Cl4Cs6O [R-3c]
functional: PW91
calculated Eg^dir: 2.084 eV

InN3Sc2 [C2/m], +1.6% (001) biaxial strain, out-of-plane dimension fixed
functional: DFT (LDA)
calculated Eg^dir: 1.050 eV

O4Se2Ti3 [C2], +3% (001) biaxial strain, out-of-plane dimension fixed
functional: PBE0
calculated Eg^dir: 2.995 eV

Ge3Si [R-3m], +1% biaxial strain in the (0001) plane
functional: HSEsol
remark: doubtful: the step to a band edge, which was taken from another method's bands, may not hold here
calculated Eg^dir: 0.690 eV

LuO3Y [P3m1], under 10 GPa pressure
functional: HSE06@PBE
remark: doubtful
calculated Eg^dir: 6.760 eV

GeO4Si [Cmmm], ε_biax = -2% in the (100) plane
functional: RPBE
calculated Eg^dir: 2.928 eV

GeO4Sn [Pmn2_1], ε_biax = -1% in the (010) plane
functional: HSE06@PBE
calculated Eg^dir: 2.481 eV

AlGa4N5 [R3m], sheared by +3.38% between the [1-100] and [0001] axes
functional: DFT-PBEsol
calculated Eg^dir: 1.987 eV
experiment: Al0.2Ga0.8N (alloy, P63mc): optical gap = 3.88 eV (film, n-type, on sapphire, from transmission cut-off near 320 nm, nominal composition, optical transmission)

Cd3O4Sr [R-3m]
functional: PBE+D3(BJ)
calculated Eg^dir: 0.626 eV

CsLiN2Sn [P-4m2], +1% (001) biaxial strain, out-of-plane dimension fixed
functional: GW (G₀W₀@PBE)
calculated Eg^dir: 1.278 eV

berlinite AlPO4 [P3221], at 15 GPa
functional: DFT-HSE06
calculated Eg^dir: 8.207 eV

Ag2MgHgAs2S6 [P1]
functional: HSE06@PBE
calculated Eg^dir: 2.565 eV

BrCsI2Sn perovskite [P4/mmm]
functional: DFT-PBEsol
remark: doubtful: the gap is so narrow that the bands may be crossed or inverted
calculated Eg^dir: 0.116 eV
experiment: BrCsI2Sn (alloy, Pm-3m): band gap = 1.37 eV (film, optical absorption onset)

MgSnO3 [C2/m]
functional: DFT-PBEsol
calculated Eg^dir: 1.675 eV

GaIn2P3 [Imm2]
functional: GW (G₀W₀@PBE)
calculated Eg^dir: 1.460 eV

AlAs4Ga3 [Cm]
functional: HSE06@PBE
calculated Eg^dir: 1.398 eV
experiment: Ga0.75Al0.25As (alloy, F-43m): band gap = 1.81 eV (film, 300 K, direct, reflectivity)

MoO6W [Fm-3m], ε_biax = +1% in the (001) plane
functional: DFT-PBEsol
remark: doubtful: the gap is so narrow that the bands may be crossed or inverted
calculated Eg^dir: 0.128 eV

MoSSe [P-6m2], ε_biax = +0.8% in the (0001) plane
functional: PBE+D3(BJ)
calculated Eg^dir: 0.789 eV

Ba2HfO6Zr [P4/mmm]
functional: HSE06@PBE
calculated Eg^dir: 5.181 eV

LuO7Si2Y [C2], +0.8% uniaxial deformation along [001]
functional: DFT-PBEsol
calculated Eg^dir: 4.737 eV

BaTiSi3O9 [P-6c2], -1% biaxial strain in the (10-10) plane
functional: r²SCANh
calculated Eg^dir: 4.743 eV

sulfuric acid (H2SO4) [P2_12_12_1]
functional: HSE06@PBE
calculated Eg^dir: 8.553 eV

Ba2O6SnTi [Fm-3m], ε_biax = +2.4% in the (001) plane
functional: r²SCANh
calculated Eg^dir: 4.015 eV

zincblende titanium carbide [F-43m]
functional: WC
calculated Eg^dir: 0.339 eV

Cs2O [R-3m]
functional: HSE06@PBE
calculated Eg^dir: 2.340 eV
experiment: smallest direct gap = 2.2 eV (powder, 4.2 K, optical absorption)

CsCl-type cesium auride
functional: WC
calculated Eg^dir: 1.770 eV

LaNbO8Si2 [I-4m2]
functional: DFT (LDA)
calculated Eg^dir: 2.308 eV

BaCaO6Zr2 [Imm2], -2.25% uniaxial deformation along [100]
functional: DFT-PBEsol
calculated Eg^dir: 3.627 eV

GeBi2Sb2S7 [P3m1]
functional: HSE06@PBE
calculated Eg^dir: 0.892 eV

BGaPSb [P3m1], ε_biax = -0.8% in the (10-10) plane
functional: GLLB-SC
calculated Eg^dir: 1.214 eV

BiI6Sb [R3]
functional: r²SCAN+D3(BJ)
calculated Eg^dir: 2.405 eV

O5TaV [P2_1/m]
functional: HSEsol
calculated Eg^dir: 3.193 eV